Computed values

r²SCAN run on α-cristobalite GeO2 (P41212), +3% biaxial strain in the (110) plane finished: lattice constant a = 5.020 Å, lattice constant c = 7.327 Å, density = 3.768 g/cm³, mean distance to the nearest neighbour = 1.745 Å, shortest distance from Ge to its first shell of neighbours = 1.745 Å, longest distance from Ge to its first shell of neighbours = 1.747 Å; vs expt.: unstrained GeO2 (amorphous, vitreous): density = 3.637 g/cm³ (298 K); unstrained GeO2 (α-cristobalite type, P41212): a = 4.99, c = 7.06 Å
r²SCAN run on γ-P3N5 (Imm2), uniaxial [100] strain of -1% finished: lattice constant a = 2.585 Å, lattice constant b = 12.90 Å, lattice constant c = 4.426 Å, density = 3.666 g/cm³, mean distance to the nearest neighbour = 1.658 Å, shortest distance from N to its first shell of neighbours = 1.564 Å; vs expt.: P3N5 (Imm2): a = 2.613 Å (powder XRD, on the paper's own axes); unstrained P3N5 (γ, Imm2): density = 3.65 g/cm³
r²SCAN run on AgAlO2 (P6_3/mmc), +1% (0001) biaxial strain finished: lattice constant a = 2.908 Å, lattice constant c = 12.22 Å, density = 6.191 g/cm³, mean distance to the nearest neighbour = 1.973 Å, shortest distance from O to its first shell of neighbours = 1.927 Å, longest distance from O to its first shell of neighbours = 2.109 Å; vs expt.: unstrained AgAlO2 (2H, P63/mmc): a = 2.896, c = 12.219 Å (single crystal, X-ray diffraction)
r²SCAN+D3(BJ) run on ZrSn2S4Se2 (Cm), +0.75% (010) biaxial strain finished: lattice constant a = 13.75 Å, lattice constant b = 3.708 Å, lattice constant c = 9.024 Å, density = 4.602 g/cm³, mean distance to the nearest neighbour = 2.582 Å, shortest distance from Se to its first shell of neighbours = 2.651 Å
HSE run on MgHg2Te3 (Imm2), under 6 GPa pressure finished: lattice constant a = 4.479 Å, lattice constant b = 13.31 Å, lattice constant c = 6.229 Å, density = 7.227 g/cm³, mean distance to the nearest neighbour = 2.697 Å, shortest distance from Hg to its first shell of neighbours = 2.736 Å
r²SCAN+D3(BJ) run on HfPt4Se9Te (P3m1) finished: lattice constant a = 3.745 Å, lattice constant c = 27.55 Å, density = 8.915 g/cm³, mean distance to the nearest neighbour = 2.556 Å, shortest distance from Te to its first shell of neighbours = 2.863 Å, longest distance from Te to its first shell of neighbours = 2.863 Å
r²SCAN run on TiNi2Al (I4/mmm) finished: lattice constant a = 4.130 Å, lattice constant c = 5.859 Å, density = 6.388 g/cm³, mean distance to the nearest neighbour = 2.531 Å, mean distance from Ti to its 8 nearest neighbours = 2.532 Å; vs expt.: TiNi2Al (DO3, Fm-3m): density = 6.38 g/cm³
r²SCAN run on D022 TaAl3 finished: lattice constant a = 3.836 Å, lattice constant c = 8.505 Å, density = 6.951 g/cm³, mean distance to the nearest neighbour = 2.712 Å; vs expt.: a = 3.84, c = 8.56 Å (DO22), density = 6.9 g/cm³